{"formula": "CsZnCl3", "sg": "Pm-3m, No. 221", "xc": "PBEsol", "shear modulus (Hill average) [GPa]": 22.08, "Young's modulus (Hill average) [GPa]": 56.28, "elastic constant C11 [GPa]": 65.72, "elastic constant C12 [GPa]": 29.43, "elastic constant C44 [GPa]": 25.18}
{"formula": "BAsO4", "sg": "I-4, No. 82", "case": "keeping the BPO4 lattice", "xc": "PBEsol", "shear modulus (Hill average) [GPa]": 41.41, "Young's modulus (Hill average) [GPa]": 103.9, "elastic constant C11 [GPa]": 132.6, "elastic constant C12 [GPa]": 2.96, "elastic constant C13 [GPa]": 67.35}
{"formula": "bcc Ba", "xc": "PET-OMAD-S (machine-learned potential)", "shear modulus (Hill average) [GPa]": 5.26, "Young's modulus (Hill average) [GPa]": 12.56, "elastic constant C11 [GPa]": 13.06, "elastic constant C12 [GPa]": 3.78, "elastic constant C44 [GPa]": 5.71, "highest zone-centre vibration of the computed cell [cm⁻¹]": 72.97, "measured": "shear modulus = 4.86 GPa (A2, 298 K), Young's modulus = 12.7 GPa (293 K, low reliability), C11 = 12.6 GPa (single crystal), C12 = 8 GPa (single crystal), C44 = 9.5 GPa (300 K, inelastic neutron scattering)"}
{"formula": "Zn2SSe", "sg": "P3m1", "case": "+1.6% biaxial strain in the (0001) plane", "xc": "PBEsol", "shear modulus (Hill average) [GPa]": 30.22, "Young's modulus (Hill average) [GPa]": 78.50, "elastic constant C11 [GPa]": 106.2, "elastic constant C12 [GPa]": 47.10, "elastic constant C13 [GPa]": 37.87}
{"formula": "Hf3ZrNi4Sn4", "sg": "P-43m, No. 215", "xc": "PET-OMAD-S (machine-learned potential)", "shear modulus (Hill average) [GPa]": 70.33, "Young's modulus (Hill average) [GPa]": 177.6, "highest zone-centre vibration of the computed cell [cm⁻¹]": 236.0, "energy of mixing from HfNiSn and ZrNiSn in the F-43m structure [meV/atom]": -0.446, "Poisson's ratio (Hill average)": 0.263, "longitudinal speed of sound in a polycrystal [km/s]": 4.668}
{"formula": "LiYSe2", "sg": "R-3m", "xc": "PET-OMAD-S (machine-learned potential)", "shear modulus (Hill average) [GPa]": 27.24, "Young's modulus (Hill average) [GPa]": 67.40, "elastic constant C11 [GPa]": 92.21, "elastic constant C12 [GPa]": 23.56, "elastic constant C13 [GPa]": 21.60, "elastic constant C33 [GPa]": 70.07}
{"formula": "AlBNAs", "sg": "R3m, No. 160", "xc": "LDA", "shear modulus (Hill average) [GPa]": 106.2, "Young's modulus (Hill average) [GPa]": 260.7, "elastic constant C11 [GPa]": 348.6, "elastic constant C12 [GPa]": 77.76, "elastic constant C13 [GPa]": 54.22}
{"formula": "YSc3Ni4Bi4", "sg": "P-43m, No. 215", "xc": "PBEsol", "shear modulus (Hill average) [GPa]": 58.22, "Young's modulus (Hill average) [GPa]": 145.6, "highest zone-centre vibration of the computed cell [cm⁻¹]": 221.8, "energy of mixing from YNiBi and ScNiBi in the F-43m structure [meV/atom]": 11.12, "Poisson's ratio (Hill average)": 0.251, "longitudinal speed of sound in a polycrystal [km/s]": 4.434}
{"formula": "HgCdS2", "sg": "P3m1", "xc": "PBEsol", "shear modulus (Hill average) [GPa]": 16.26, "Young's modulus (Hill average) [GPa]": 44.78, "elastic constant C11 [GPa]": 84.35, "elastic constant C12 [GPa]": 53.08, "elastic constant C13 [GPa]": 44.33, "elastic constant C33 [GPa]": 93.22}
{"formula": "ordered K2Te0.5Se0.5", "sg": "P4/mmm, No. 123", "xc": "PBEsol", "shear modulus (Hill average) [GPa]": 7.69, "Young's modulus (Hill average) [GPa]": 19.83, "highest zone-centre vibration of the computed cell [cm⁻¹]": 149.0, "energy of mixing from K2Te and K2Se in the Fm-3m structure [meV/atom]": 7.799, "Poisson's ratio (Hill average)": 0.289, "longitudinal speed of sound in a polycrystal [km/s]": 3.230}
{"formula": "chalcopyrite CuInSe2", "xc": "PBEsol", "shear modulus (Hill average) [GPa]": 22.49, "Young's modulus (Hill average) [GPa]": 60.29, "elastic constant C11 [GPa]": 80.49, "elastic constant C12 [GPa]": 53.99, "elastic constant C13 [GPa]": 54.11, "elastic constant C33 [GPa]": 81.27, "measured": "shear modulus = 21.81 GPa (polycrystal, 295 K, from pulse-echo speeds of sound), Young's modulus = 68.8 GPa (chalcopyrite, ultrasound)"}
{"formula": "BaGeF6", "sg": "R-3m", "xc": "PET-OMAD-S (machine-learned potential)", "shear modulus (Hill average) [GPa]": 24.96, "Young's modulus (Hill average) [GPa]": 64.92, "elastic constant C11 [GPa]": 90.98, "elastic constant C12 [GPa]": 38.28, "elastic constant C13 [GPa]": 27.92, "elastic constant C33 [GPa]": 119.0}
{"formula": "Na4I3Cl", "sg": "Pm-3m", "xc": "PET-OMAD-S (machine-learned potential)", "shear modulus (Hill average) [GPa]": 9.75, "Young's modulus (Hill average) [GPa]": 24.71, "highest zone-centre vibration of the computed cell [cm⁻¹]": 151.4, "Poisson's ratio (Hill average)": 0.267, "longitudinal speed of sound in a polycrystal [km/s]": 2.983, "transverse speed of sound in a polycrystal [km/s]": 1.682}
{"formula": "C49 HfSi2", "sg": "Cmcm, No. 63", "xc": "PET-OMAD-S (machine-learned potential)", "shear modulus (Hill average) [GPa]": 90.48, "Young's modulus (Hill average) [GPa]": 221.1, "Poisson's ratio (Hill average)": 0.222, "longitudinal speed of sound in a polycrystal [km/s]": 5.569, "transverse speed of sound in a polycrystal [km/s]": 3.329, "elastic Debye temperature [K]": 436.1}
{"formula": "scheelite-type CaMoO4", "sg": "I41/a", "xc": "PBEsol", "shear modulus (Hill average) [GPa]": 36.53, "Young's modulus (Hill average) [GPa]": 95.44, "elastic constant C11 [GPa]": 144.5, "elastic constant C12 [GPa]": 65.42, "elastic constant C13 [GPa]": 49.21, "measured": "shear modulus = 40 GPa (tetragonal, single crystal, 298 K, Hill average of single-crystal constants, adiabatic, ultrasonic pulse), Young's modulus = 103 GPa, C11 = 145 GPa (tetragonal 4/m, single crystal), C12 = 64.8 GPa (single crystal, 293 K), C13 = 44.8 GPa (single crystal, 293 K)"}
{"formula": "ordered Mg0.5Zn0.5O", "sg": "P4/mmm, No. 123", "case": "shear strain of +1.5% between the [001] and [100] directions", "xc": "PBEsol", "shear modulus (Hill average) [GPa]": 95.98, "Young's modulus (Hill average) [GPa]": 243.1, "energy relative to the unstrained cell [meV/atom]": 0.749, "shear stress [GPa]": 1.669, "Poisson's ratio (Hill average)": 0.267}
{"formula": "CdP2O6", "sg": "P-31m, No. 162", "xc": "PET-OMat-S (machine-learned potential)", "shear modulus (Hill average) [GPa]": 78.29, "Young's modulus (Hill average) [GPa]": 201.5, "elastic constant C11 [GPa]": 402.2, "elastic constant C12 [GPa]": 133.0, "elastic constant C13 [GPa]": 67.45, "elastic constant C33 [GPa]": 193.0}
{"formula": "RbKMg2F6", "sg": "Fm-3m, No. 225", "xc": "PET-OMAD-S (machine-learned potential)", "shear modulus (Hill average) [GPa]": 45.28, "Young's modulus (Hill average) [GPa]": 112.5, "highest zone-centre vibration of the computed cell [cm⁻¹]": 475.4, "energy of mixing from KMgF3 and RbMgF3 in the Pm-3m structure [meV/atom]": 1.896, "Poisson's ratio (Hill average)": 0.242, "longitudinal speed of sound in a polycrystal [km/s]": 6.042}
{"formula": "wurtzite ZnO", "sg": "P6_3mc, No. 186", "xc": "PET-OMAD-S (machine-learned potential)", "shear modulus (Hill average) [GPa]": 38.40, "Young's modulus (Hill average) [GPa]": 105.7, "energy relative to the rocksalt structure [meV/atom]": -111.2, "Poisson's ratio (Hill average)": 0.377, "longitudinal speed of sound in a polycrystal [km/s]": 5.820, "transverse speed of sound in a polycrystal [km/s]": 2.591, "measured": "shear modulus = 45.6 GPa (polycrystal, 298 K), Young's modulus = 123.5 GPa (bulk reference value, conventional grain size), Poisson's ratio = 0.34, longitudinal speed of sound = 6.4 km/s (300 K), transverse speed of sound = 2945 m/s (wurtzite)"}
{"formula": "GaAl2P2As", "sg": "Cm, No. 8", "xc": "PET-OMat-S (machine-learned potential)", "shear modulus (Hill average) [GPa]": 44.94, "Young's modulus (Hill average) [GPa]": 112.2, "Poisson's ratio (Hill average)": 0.248, "Vickers hardness (empirical estimate) [GPa]": 6.786, "longitudinal speed of sound in a polycrystal [km/s]": 6.359, "transverse speed of sound in a polycrystal [km/s]": 3.680}
{"formula": "SrMoSe4", "sg": "I4_1/a, No. 88", "xc": "PET-OMAD-S (machine-learned potential)", "shear modulus (Hill average) [GPa]": 8.75, "Young's modulus (Hill average) [GPa]": 24.15, "elastic constant C11 [GPa]": 50.45, "elastic constant C12 [GPa]": 28.66, "elastic constant C13 [GPa]": 25.90, "elastic constant C33 [GPa]": 42.14}
{"formula": "akimotoite (MgSiO3)", "case": "under 6 GPa pressure", "xc": "PET-OMAD-S (machine-learned potential)", "shear modulus (Hill average) [GPa]": 134.6, "Young's modulus (Hill average) [GPa]": 336.6, "elastic constant C11 [GPa]": 463.0, "elastic constant C12 [GPa]": 161.8, "elastic constant C13 [GPa]": 102.5, "elastic constant C33 [GPa]": 381.9, "measured": "MgSiO3 (R-3) at ambient pressure: shear modulus = 132 GPa (single crystal, Brillouin spectroscopy at room conditions), C13 = 78 GPa (single crystal, Brillouin spectroscopy at room conditions); MgSiO3 (ilmenite, R-3) at ambient pressure: C11 = 472 GPa (single crystal), C12 = 168 GPa (single crystal), C33 = 382 GPa (single crystal); MgSiO3 (phase not stated) at ambient pressure: Young's modulus = 90 GPa (ceramic)"}
{"formula": "half-Heusler YPdBi", "sg": "F-43m, No. 216", "xc": "PBEsol", "shear modulus (Hill average) [GPa]": 41.74, "Young's modulus (Hill average) [GPa]": 108.1, "elastic constant C11 [GPa]": 141.6, "elastic constant C12 [GPa]": 61.27, "elastic constant C44 [GPa]": 42.83, "Poisson's ratio (Hill average)": 0.295}
{"formula": "AlB2N2P", "sg": "P3m1", "case": "-3% biaxial strain in the (0001) plane", "xc": "PBEsol", "shear modulus (Hill average) [GPa]": 81.16, "Young's modulus (Hill average) [GPa]": 217.1, "elastic constant C11 [GPa]": 344.5, "elastic constant C12 [GPa]": 114.3, "elastic constant C13 [GPa]": 151.1, "elastic constant C33 [GPa]": 544.9}
{"formula": "TaP", "sg": "I41md", "case": "at 8 GPa", "xc": "PET-OMAD-S (machine-learned potential)", "shear modulus (Hill average) [GPa]": 118.4, "Young's modulus (Hill average) [GPa]": 304.4, "elastic constant C11 [GPa]": 383.1, "elastic constant C12 [GPa]": 203.0, "elastic constant C13 [GPa]": 167.2, "elastic constant C33 [GPa]": 309.0}
{"formula": "CaGeN2", "sg": "R-3m", "xc": "BLYP", "remark": "doubtful: the cell is unstable against strain in DFT", "shear modulus (Hill average) [GPa]": 18.18, "Young's modulus (Hill average) [GPa]": 49.34, "elastic constant C11 [GPa]": 80.40, "elastic constant C12 [GPa]": 27.14, "elastic constant C13 [GPa]": 38.18, "elastic constant C33 [GPa]": 194.8}
{"formula": "Sn2GeSi", "sg": "P-4m2", "case": "+2.4% biaxial strain in the (001) plane", "xc": "PBEsol", "shear modulus (Hill average) [GPa]": 33.81, "Young's modulus (Hill average) [GPa]": 82.83, "elastic constant C11 [GPa]": 98.60, "elastic constant C12 [GPa]": 16.59, "elastic constant C13 [GPa]": 36.05, "elastic constant C33 [GPa]": 77.17}
{"formula": "LiInSe2", "sg": "R-3m, No. 166", "xc": "PBE", "shear modulus (Hill average) [GPa]": 28.97, "Young's modulus (Hill average) [GPa]": 70.45, "elastic constant C11 [GPa]": 96.19, "elastic constant C12 [GPa]": 25.22, "elastic constant C13 [GPa]": 19.00}
{"formula": "antifluorite Rb2Se", "sg": "Fm-3m, No. 225", "case": "(001)-plane biaxial strain: +2.4%", "xc": "PBEsol", "shear modulus (Hill average) [GPa]": 6.88, "Young's modulus (Hill average) [GPa]": 17.63, "energy relative to the unstrained cell [meV/atom]": 4.274, "mean in-plane stress, positive in tension [GPa]": 0.680, "Poisson's ratio (Hill average)": 0.280}
{"formula": "BAlP2", "sg": "P-4m2", "xc": "PET-OMAD-S (machine-learned potential)", "shear modulus (Hill average) [GPa]": 60.67, "Young's modulus (Hill average) [GPa]": 154.0, "elastic constant C11 [GPa]": 193.1, "elastic constant C12 [GPa]": 44.91, "elastic constant C13 [GPa]": 79.10, "elastic constant C33 [GPa]": 216.8}
{"formula": "RuVN2", "sg": "P-6m2, No. 187", "xc": "MACE-MPA-0 (machine-learned potential)", "shear modulus (Hill average) [GPa]": 110.6, "Young's modulus (Hill average) [GPa]": 298.4, "elastic constant C11 [GPa]": 497.2, "elastic constant C12 [GPa]": 271.2, "elastic constant C13 [GPa]": 230.4, "elastic constant C33 [GPa]": 511.1}
{"formula": "TiMoC", "sg": "P3m1, No. 156", "xc": "r²SCAN", "remark": "doubtful: the cell is unstable against strain in DFT", "shear modulus (Hill average) [GPa]": 66.66, "Young's modulus (Hill average) [GPa]": 182.5, "elastic constant C11 [GPa]": 419.1, "elastic constant C12 [GPa]": 165.7, "elastic constant C13 [GPa]": 118.4, "elastic constant C33 [GPa]": 438.9}